PBEsol+DMFT predicts that a vanadium-for-W substitution (next to 4 Ag, 4 Al and 4 Cu) in intermetallic W2Ag2CuAl3 (P4mm) (1 in 8) has a largest lasting moment of a d shell in the paramagnet of 2.845 μB and a largest instantaneous moment of a d shell of 3.184 μB.
vdW-DF-cx predicts that a (100)-oriented surface of hafnium cobalt silicide HfCoSi3 (Cmmm) (3.8 Å film) has a density of states within about 0.2 eV of the Fermi level of 0.845 states/eV per atom.
r2SCAN+D3(BJ) predicts that Cu3PSe4 (Pmn21) has a calculated widest gap near the Fermi level of 0.336 eV and a calculated gap between filled and empty levels of 0.336 eV. Experiment gives it a band gap of 1.4 eV (powder, 295 K, diffuse reflectance).
WC predicts that L12 AlFe3 has a density of states within about 0.4 eV of the Fermi level of 0.724 states/eV per atom, a spin polarisation near the Fermi level of -24.44 % and a largest spin moment on one atom of 2.335 μB. As measured, AlFe3 (ordered bcc, Fm-3m) has an ordered moment of 2.14 μB (for Fe, Fe site with eight Fe neighbours).
HSE06 gives neutral interstitial Mg (Mg_i) in MgGeNb2O8 (Cm) (36-atom cell) a largest shift of a host atom of 0.569 Å.
r²SCAN predicts that a (100)-oriented surface of neptunium palladium germanide NpPd2Ge2 (I4/mmm) (6.2 Å film) (remark: doubtful: it includes the strain energy of another functional's geometry) has a surface energy of 1.29 J/m2.
GGA-PBEsol gives a Ta-for-Cu substitution (TaCu) in strontium copper oxide Sr2CuO3 (Immm) (1 in 5) a density of states within about 0.4 eV of the Fermi level of 0.173 states/eV per atom.
r²SCAN gives the lead strontium hafnium sulfide PbSrHfS4 (Cmmm) (remark: doubtful) a hole mass (harmonic mean over directions) of 1.012 m_e.
GGA-PBEsol predicts that intermetallic Ti7Co6 (R-3m) has an elastic constant C33 of 274.5 GPa, an elastic constant C44 of 39.50 GPa, a Poisson's ratio (Hill average) of 0.336, a longitudinal speed of sound in a polycrystal of 6.351 km/s, a transverse speed of sound in a polycrystal of 3.155 km/s and an elastic Debye temperature of 449.4 K.
PET-MAD-S 1.6 (machine-learned potential) gives the potassium indium hydride KInH (R-3m) a shear modulus (Hill average) of 12.62 GPa, a Young's modulus (Hill average) of 31.15 GPa, an elastic constant C11 of 42.30 GPa, an elastic constant C12 of 9.53 GPa, an elastic constant C13 of 9.19 GPa and an elastic constant C33 of 36.17 GPa.
GGA-PBEsol gives the (10-10) surface of WCo (R-3m) (6.2 Å film) a work function of 4.83 eV.
GGA-PBEsol predicts that a Cl-for-O substitution (ClO) in double perovskite NbDyBa2O6 (16.7% Cl) has a spin polarisation near the Fermi level of -77.52 %, a net spin moment of the cell of 4.023 μB and a largest spin moment on one atom of 4.535 μB.
r²SCAN gives a W-for-Mo substitution (WMo) (site 2 of 2) in potassium molybdenum arsenide K2Mo3As3 (P-6m2) (1 in 12) a substitution energy of 0.36 eV.
MACE-MPA-0 (machine-learned potential) gives a Ca-for-Na substitution (CaNa) in sodium lanthanum osmium hydride NaLaOsH6 (F-43m) (1 in 8) a substitution energy of -0.88 eV.
r²SCAN gives the copper tin telluride Cu2SnTe3 (Cm) a volume of 28.7 Å³/atom.
LDA predicts that a Bi-for-Cd substitution (BiCd) in CdGe2O5 (P-1) (1 in 4) (remark: doubtful: it includes the strain energy of another functional's geometry) has a substitution energy of 1.46 eV.
r²SCAN gives W substituting for Ta in TaNbV2O6 (R3) (1 in 4) a lattice constant a of 5.078 Å, a lattice constant c of 14.80 Å, a mean distance from the doped site to its 6 nearest neighbours of 2.077 Å and a change in volume per atom of -0.627 %.
r²SCAN predicts that the neutral Ir vacancy (VIr) (13-fold site) in intermetallic CrIr2 (P-62m) (27-atom cell) has a mean outward shift of the defect site's first shell of neighbours of -0.033 Å and a largest shift of a host atom of 0.053 Å.
r²SCAN predicts that Ga3InP3Sb (P3m1) has a formation energy of -0.34 eV/atom.
r²SCAN gives a (010)-oriented intermetallic Fe2Co2Al7 surface (C2/m) (7.4 Å film) a density of states within about 0.2 eV of the Fermi level of 0.474 states/eV per atom, a spin polarisation near the Fermi level of -19.56 % and a largest spin moment on one atom of 2.188 μB.
HSE06 predicts that a Zn-for-Mn substitution (ZnMn) (site 2 of 3) in manganese chromium oxide Mn4CrO8 (C2/m) (1 in 8) (remark: not the ground state) has a density of states within about 0.4 eV of the Fermi level of 0.001 states/eV per atom, a net spin moment of the cell of 31 μB and a largest spin moment on one atom of 4.352 μB.
r²SCAN predicts that the (010) surface of In2SnMoO8 (Cmmm) (10.4 Å film) has a surface energy of 0.42 J/m2.
r2SCAN+D3(BJ)-ATM predicts that ScLa2Te2S2 (I4/mmm) has a density of states within about 0.2 eV of the Fermi level of 0.623 states/eV per atom.
PET-OMat-S (machine-learned potential) gives MnTl2GeCl6 (R-3) (remark: not the ground state; without LO-TO splitting) a highest zone-center phonon of 251 cm-1.